zincblende BP (F-43m, no. 216), Si-on-P substitution, 1 in 27 by r2SCAN meta-GGA (remark: doubtful) -> substitutional energy 1.97 eV
anatase-type SnO$_2$ (I4$_1$/amd, no. 141), (0 0 1) facet, 20.8 Å film by SevenNet-0 (machine-learned potential) -> surface formation energy 1.28 J/m²
Cd3HgTe4 (P-43m) by DFT (PBE) -> crystal density 5.977 g cm⁻³, mean nearest-neighbor separation 2.868 Å, unit-cell parameter a 6.628 Å, mean bond length at the Cd site for 4-fold coordination 2.867 Å, mean bond length at the Hg site for 4-fold coordination 2.880 Å
TiSi4C5 (R3m) by PET-OMat-S (machine-learned potential) -> formation energy -0.18 eV/atom
TaWMo (Fmm2, no. 42), (0 1 0) facet, 9.2 Å film by DFT-LDA -> density of states within about 0.2 eV of the Fermi energy 0.728 states/eV per atom
BiTaSe$_4$, 2D slab by RPBE -> work function 5.32 eV
MoSTe, Br-on-Te substitution in a sheet, 1 in 12 by DFT-LDA (remark: doubtful: it includes the strain energy of another functional's geometry) -> substitutional energy 0.08 eV
PbCdSSe (P3m1, no. 156), (11-20) facet, 4.1 Å film by rVV10 -> E$_{vac}$ − E$_{CBM}$ 4.59 eV
CoV$_2$Se$_4$ (C2/m, no. 12), (0 1 0) facet, 5.0 Å film by DFT (PBEsol) -> density of states within about 0.2 eV of the Fermi energy 0.578 states/eV per atom, near-E$_F$ spin polarization -19.06 %, maximum local spin moment 0.910 Bohr magnetons
TiNb$_2$Al$_9$ (C2/m, no. 12) by DFT (PBEsol) -> formation energy -0.42 eV/atom
SnSb2Se2Te2 (R3m), sheet, 1 layer by rVV10 (remark: doubtful) -> VBM depth below vacuum 4.72 eV
L10 NiFe (P4/mmm, no. 123), Cr-on-Fe substitution, 6.25% Cr by DFT (PBEsol) (remark: doubtful) -> unit-cell parameter a 2.462 Å, c lattice constant 3.550 Å, avg. dopant–NN distance (12 neighbors) 2.471 Å, change in average atomic volume -0.286 %
Hf$_2$ZrTi$_2$N$_5$ (I4/mmm, no. 139), (1 1 0) facet, 6.6 Å film by PET-MAD-S 1.6 (machine-learned potential) -> surface formation energy 1.40 J/m²
W$_2$MoSi$_6$ (C222, no. 21) by r2SCAN meta-GGA -> unit-cell parameter a 4.579 Å, unit-cell parameter b 7.939 Å, c lattice constant 6.597 Å, crystal density 8.753 g cm⁻³, mean nearest-neighbor separation 2.558 Å, shortest interatomic distance d$_{min}$ 2.551 Å
TiO$_2$, slab model of the (100) surface, about 9 Å thick by r2SCAN meta-GGA -> E$_{vac}$ − E$_{CBM}$ 5.33 eV
CsRbSiBrI$_5$ (Imm2, no. 44) by DFT (PBEsol) -> volume per atom 38.6 Å³ per atom
HfSTe (P6$_3$mc, no. 186) by PBE+D3(BJ) -> volume per atom 25.1 Å³ per atom
SnO (Pbcm), sheet, 1 layer by vdW-DF-cx -> formation energy -1.27 eV/atom
InGa$_2$As$_3$ (P3m1, no. 156), neutral Ga monovacancy (site 1 of 4), 36-atom cell by PBE+D3 (remark: doubtful: the moment doesn't fit the electron count, so bands are partly filled on this k-mesh) -> total magnetic moment per cell 1.973 Bohr magnetons, maximum local spin moment 0.384 Bohr magnetons
Pt$_5$NiSi$_3$ (Amm2, no. 38), (0 1 0) facet, 16.9 Å film by r2SCAN meta-GGA (remark: doubtful: it includes the strain energy of another functional's geometry) -> surface formation energy 1.55 J/m²
HfTiGe2Si2 (F222), (110) surface, 4.3 Å film by PET-OMat-S (machine-learned potential) -> surface formation energy 1.15 J/m²
LaMnSi$_2$ (Cmcm, no. 63), (0 0 1) facet, 8.0 Å film by DFT (PBEsol) -> surface formation energy 1.56 J/m²
sphalerite (ZnS), (1 1 0) facet, 9.5 Å film by DFT (PBE) -> VBM depth below vacuum 6.00 eV [experimental value: ionisation energy 7.5 eV ((110) face, photoemission)]
RuCo$_3$Si$_4$ (R3, no. 146), Pt-on-Co substitution, 1 in 12 by DFT (PBE) -> unit-cell parameter a 6.426 Å, c lattice constant 7.897 Å, avg. dopant–NN distance (13 neighbors) 2.663 Å, change in average atomic volume 1.747 %
AuTl$_2$ (I4/mcm, no. 140) by DFT (PBE) -> density of states within about 0.4 eV of the Fermi energy 0.435 states/eV per atom
TiTaNb4N6 (P3m1) by PET-MAD-S 1.6 (machine-learned potential) -> arithmetic mean of the Voigt and Reuss shear moduli 209.2 GPa, modulus of elasticity (Hill average) 491.5 GPa, elastic constant C$_{11}$ 505.9 GPa, elastic constant C$_{12}$ 114.9 GPa, elastic constant C$_{13}$ 93.02 GPa, elastic constant C$_{33}$ 666.3 GPa
InGaSSe (R3m, no. 160), 2D slab, 1 layer by r2SCAN+rVV10 (remark: doubtful) -> VBM depth below vacuum 6.04 eV
ZrB2, (11-20) film, about 8 Å thick, with Ti for the outermost Zr by rev-vdW-DF2 -> calculated E$_g$ 0.00 eV
FeI$_2$, Ga-on-Fe substitution in a sheet, under +0.5% of biaxial strain in its plane, 25% Ga by DFT (PBEsol) (remark: not the ground state) -> near-E$_F$ spin polarization -80.01 %, total magnetic moment per cell 11.51 Bohr magnetons, maximum local spin moment 3.227 Bohr magnetons
GeSi2 (C2/m), (100) surface, 5.9 Å film, hydrogen-capped by HSE06@PBE -> VBM depth below vacuum 5.24 eV
CaLa2S4 (I-42d), Se substituting for S, 1 in 16 by HSE06@PBE -> calculated maximum gap around the Fermi energy 3.193 eV, calculated electronic gap between occupied and empty levels 3.193 eV [experimental value: undoped CaLa2S4 (Th3P4 type, I-43d): band gap 2.7 eV (powder)]
BaSrHfTiO6 (Pmmm) by SevenNet-0 (machine-learned potential) -> Debye temperature from elastic wave velocities 523.6 K